[AM05] Sn4Pd2Sc3 in #174: density of states within about 0.2 eV of the Fermi level = 0.744 states/eV per atom
[rev-vdW-DF2] Pt2HfSe5Te in #156, +0.75% biaxial strain parallel to (0001): density of states within about 0.2 eV of the Fermi level = 0.151 states/eV per atom
[rMS-RPBEl] TiNi6Pb in P4/mmm, on the lattice of TiNi6Ge: density of states within about 0.2 eV of the Fermi level = 0.430 states/eV per atom
[BEEF-vdW] FeRh8 in #139, at p = 4 GPa: density of states within about 0.2 eV of the Fermi level = 1.329 states/eV per atom, spin polarisation near the Fermi level = 19.19 %, largest spin moment on one atom = 2.680 μB
[mBEEF] ZrSe3 in Cmcm, on the lattice of TiSe3: density of states within about 0.2 eV of the Fermi level = 0.120 states/eV per atom
[TPSS] In4Ir in #229, lattice parameters set to FeIn4 values: density of states within about 0.2 eV of the Fermi level = 0.748 states/eV per atom
[PBEsol] FeCuCaGe2 in #119 (remark: not the ground state): density of states within about 0.2 eV of the Fermi level = 0.699 states/eV per atom, spin polarisation near the Fermi level = -31.17 %, largest spin moment on one atom = 1.963 μB
[vdW-DF-cx] Re4Cr3 in #139: density of states within about 0.2 eV of the Fermi level = 1.074 states/eV per atom
[PBEsol] SnPt5Sb in #123, at p = 6 GPa: density of states within about 0.2 eV of the Fermi level = 0.416 states/eV per atom
[r2SCAN] AuAg4CuSn4 in Pm: density of states within about 0.2 eV of the Fermi level = 0.298 states/eV per atom
[r2SCAN] Zr6Ga2SO in #225: density of states within about 0.2 eV of the Fermi level = 0.632 states/eV per atom
[BEEF-vdW] La2CaBa3N4 in #6, at p = 6 GPa: density of states within about 0.2 eV of the Fermi level = 0.314 states/eV per atom
[PBEsol] Pt3Al in Pmmn: density of states within about 0.2 eV of the Fermi level = 0.853 states/eV per atom
[GAM] RuCo2NiSi2 in P3m1: density of states within about 0.2 eV of the Fermi level = 0.809 states/eV per atom, spin polarisation near the Fermi level = -36.04 %, largest spin moment on one atom = 0.628 μB
[LDA] Al3Co3MoW in #25: density of states within about 0.2 eV of the Fermi level = 1.113 states/eV per atom, spin polarisation near the Fermi level = -19.67 %, largest spin moment on one atom = 0.977 μB
[HSE06] tetragonal RhTi, under +4.5% shear between [100] and [001]: density of states within about 0.2 eV of the Fermi level = 0.737 states/eV per atom
[BEEF-vdW] D022 GaMn3, at p = 4 GPa: density of states within about 0.2 eV of the Fermi level = 0.801 states/eV per atom, mean Fermi velocity = 2.340 10⁵ m/s, spin polarisation near the Fermi level = 11.00 %, largest spin moment on one atom = 2.295 μB; vs expt.: GaMn3 (I4/mmm) at ambient pressure: ordered moment = 3 μB (powder, for Mn, neutron diffraction)
[optB88-vdW+SOC] GaCoU in #189, +0.8% biaxial strain parallel to (0001): density of states within about 0.2 eV of the Fermi level = 1.496 states/eV per atom, largest spin moment on one atom = 1.058 μB, largest orbital moment on one atom, in size = 1.050 μB
[MGGAC] GaScHf4N2 in #187, uniaxial strain ∥ [1-100]: +2%, transverse dimensions constant: density of states within about 0.2 eV of the Fermi level = 0.425 states/eV per atom
[MS-PBEl] GaTi4SiC2 in #187, lattice parameters set to Ti4CdSiC2 values: density of states within about 0.2 eV of the Fermi level = 0.384 states/eV per atom
[OFR2] Hf2Si in I4/mcm, +3% uniaxial strain along [100]: density of states within about 0.2 eV of the Fermi level = 0.394 states/eV per atom, energy relative to the unstrained cell = 11.02 meV/atom, uniaxial stress, positive in tension = 6.495 GPa
[r2SCAN+rVV10] FeWV6 in #38, +1% biaxial strain parallel to (001): density of states within about 0.2 eV of the Fermi level = 1.016 states/eV per atom, energy relative to the unstrained cell = 1.838 meV/atom, mean in-plane stress, positive in tension = 2.559 GPa
[PBEsol] Nb3Cu5 in P4/mmm: density of states within about 0.2 eV of the Fermi level = 0.746 states/eV per atom
[SCAN] TiZrHf2N4 in #12, +1.5% biaxial strain parallel to (100): density of states within about 0.2 eV of the Fermi level = 0.367 states/eV per atom